Simulation summary

compound  space group  case  functional  result  expt.
monoclinic Ti₃PtSi₄  Pm, monoclinic  Al atom occupying a Si lattice site (AlSi) (site 2 of 4), doped with 25% aluminum  DFT (PBEsol)  a-axis lattice constant 5.127 angstrom; lattice parameter b 3.765 angstrom; unit cell dimension c 6.156 angstrom; average of the 9 shortest interatomic distances from the doping site 2.649 angstrom; atomic volume change ΔΩ/Ω0 2.396 %  -
GaAl2N3  Cmc21  -  DFT (r2SCAN)  a-axis lattice constant 3.132 angstrom; lattice parameter b 16.26 angstrom; unit cell dimension c 5.055 angstrom  -
tetragonal V₅S₄  I4/m, tetragonal  -  DFT (PBEsol)  a-axis lattice constant 8.857 angstrom; unit cell dimension c 3.116 angstrom; ρ 5.202 g/cm3; avg. NN distance rNN 2.320 angstrom; shortest interatomic distance 2.300 angstrom  a = 8.988, c = 3.224 Å (diffraction)
Ni₃O₄ spinel  -  -  DFT (PBEsol)  a-axis lattice constant 8.012 angstrom; ρ 6.200 g/cm3; avg. NN distance rNN 1.891 angstrom; average distance from Ni to its 4 nearest neighbors 1.909 angstrom  -
rhombohedral Ge₂SiN₄  R3m, rhombohedral  -  DFT (PBEsol)  a-axis lattice constant 5.709 angstrom; unit cell dimension c 13.97 angstrom; ρ 5.797 g/cm3; avg. NN distance rNN 1.867 angstrom; average distance from Si to its 4 nearest neighbors 1.860 angstrom  -
rutile OsO₂  -  -  DFT (PBEsol)  a-axis lattice constant 4.471 angstrom; unit cell dimension c 3.193 angstrom; ρ 11.56 g/cm3; average distance from Os to its 6 nearest neighbors 1.986 angstrom  a = 4.51, c = 3.19 Å (tetragonal), density = 11.4 g/cm³ (tetragonal, 298 K)
TiSiO4  C2  -  DFT (PBE)  a-axis lattice constant 5.645 angstrom; lattice parameter b 9.775 angstrom; unit cell dimension c 9.166 angstrom; ρ 1.838 g/cm3; avg. NN distance rNN 1.680 angstrom; lattice parameter β (conventional cell) 90.01 deg  -
thortveitite (Sc₂Si₂O₇)  -  Ga atom occupying a Si lattice site (GaSi), 1 out of 6  DFT (PBE)  a-axis lattice constant 6.480 angstrom; lattice parameter b 8.711 angstrom; unit cell dimension c 4.839 angstrom; average of the 4 shortest interatomic distances from the doping site 1.841 angstrom; atomic volume change ΔΩ/Ω0 2.547 %  -
defect chalcopyrite ZnIn₂Se₄  -  Cd atom occupying an In lattice site (CdIn) (site 2 of 2), doped at 1 in 10, biaxially strained by -1% in the (001) plane  DFT (PBEsol)  a-axis lattice constant 5.619 angstrom; unit cell dimension c 11.57 angstrom; average of the 4 shortest interatomic distances from the doping site 2.631 angstrom; atomic volume change ΔΩ/Ω0 -0.458 %  -
orthorhombic HfTiGe₂  Amm2, orthorhombic  Zr atom occupying a Hf lattice site (ZrHf), doped with 12.5% zirconium  DFT (PBEsol)  a-axis lattice constant 7.480 angstrom; lattice parameter b 3.805 angstrom; unit cell dimension c 4.775 angstrom; average of the 12 shortest interatomic distances from the doping site 2.964 angstrom; atomic volume change ΔΩ/Ω0 0.095 %  -
GaAlN2  P3m1  -  DFT (PBE)  a-axis lattice constant 3.172 angstrom; unit cell dimension c 20.56 angstrom  -
Ba2CeSnO6  P4/mmm  -  DFT (PBEsol)  a-axis lattice constant 6.026 angstrom; unit cell dimension c 4.304 angstrom; ρ 6.687 g/cm3; avg. NN distance rNN 2.273 angstrom; average distance from Ba to its 12 nearest neighbors 3.024 angstrom  -
tetragonal MoWO₆  P4mm, tetragonal  -  DFT (PBE)  a-axis lattice constant 5.314 angstrom  -
monoclinic MnZn₂Te₃  Cm, monoclinic  Bi atom occupying a Te lattice site (BiTe) (next to 2 Mn and 2 Zn), 1 out of 18  DFT (PBE)  a-axis lattice constant 7.656 angstrom; lattice parameter b 13.23 angstrom; unit cell dimension c 4.367 angstrom; average of the 4 shortest interatomic distances from the doping site 2.748 angstrom; atomic volume change ΔΩ/Ω0 0.180 %  -
PbCdTe2  R-3m  Al substituting for Cd, 14.3% Al  DFT (PBE)  a-axis lattice constant 4.469 angstrom; unit cell dimension c 21.94 angstrom; average of the 6 shortest interatomic distances from the doping site 2.899 angstrom; atomic volume change ΔΩ/Ω0 -0.934 %  -
orthorhombic Ba₇Ga₄As₉  Pmmn, orthorhombic  Rb atom occupying a Ba lattice site (RbBa) (10-fold site), 1 out of 14  DFT (PBEsol)  a-axis lattice constant 10.14 angstrom; lattice parameter b 16.87 angstrom; unit cell dimension c 6.686 angstrom; average of the 10 shortest interatomic distances from the doping site 3.292 angstrom; atomic volume change ΔΩ/Ω0 -0.463 %  -
PtNi  C2/m  -  DFT (PBE)  a-axis lattice constant 3.843 angstrom; lattice parameter b 3.845 angstrom; unit cell dimension c 3.625 angstrom; ρ 15.73 g/cm3; avg. NN distance rNN 2.641 angstrom; average distance from Ni to its 12 nearest neighbors 2.667 angstrom  -
monoclinic Al₃InP₂Sb₂  Cm, monoclinic  -  DFT (PBE)  a-axis lattice constant 13.98 angstrom; lattice parameter b 4.224 angstrom; unit cell dimension c 7.296 angstrom; ρ 3.920 g/cm3; avg. NN distance rNN 2.491 angstrom; lattice parameter β (conventional cell) 99.73 deg  -
monoclinic ScInGaAlN₄  P2/m, monoclinic  -  DFT (PBEsol)  a-axis lattice constant 5.290 angstrom; lattice parameter b 3.099 angstrom; unit cell dimension c 5.349 angstrom  -
AlInN2  R3m  C substituting for N (next to 3 Al and 1 In), 7.14% C  DFT (PBEsol)  a-axis lattice constant 3.301 angstrom; unit cell dimension c 16.46 angstrom; average of the 4 shortest interatomic distances from the doping site 2.042 angstrom; atomic volume change ΔΩ/Ω0 0.707 %  -
trigonal Ga₃Al₅N₈  P3m1, trigonal  Pb atom occupying a Ga lattice site (PbGa) (site 2 of 3), doped with 11.1% lead  DFT (PBEsol)  a-axis lattice constant 3.160 angstrom; unit cell dimension c 20.47 angstrom; average of the 4 shortest interatomic distances from the doping site 2.246 angstrom; atomic volume change ΔΩ/Ω0 2.420 %  -
orthorhombic CoNiSi₂  Pmm2, orthorhombic  -  DFT (PBEsol)  a-axis lattice constant 2.866 angstrom; lattice parameter b 3.290 angstrom; unit cell dimension c 4.705 angstrom; ρ 6.504 g/cm3; avg. NN distance rNN 2.337 angstrom; shortest interatomic distance 2.335 angstrom  -
Ta2GaC  -  (10-10) film, about 8 Å thick (on the ordered crystal's own axes)  DFT (PBEsol)  a-axis lattice constant 3.096 angstrom; lattice parameter b 13.53 angstrom; avg. NN distance rNN 2.276 angstrom; z_max − z_min of the atomic positions 6.921 angstrom  -
hexagonal MoWS₄  P6̄m2, hexagonal  vanadium atom occupying a Mo lattice site, doped at 1 in 4, biaxially strained by -1% in the (0001) plane  PBE+D3(BJ)  a-axis lattice constant 3.119 angstrom; unit cell dimension c 11.96 angstrom; average of the 6 shortest interatomic distances from the doping site 2.335 angstrom; atomic volume change ΔΩ/Ω0 -1.538 %  -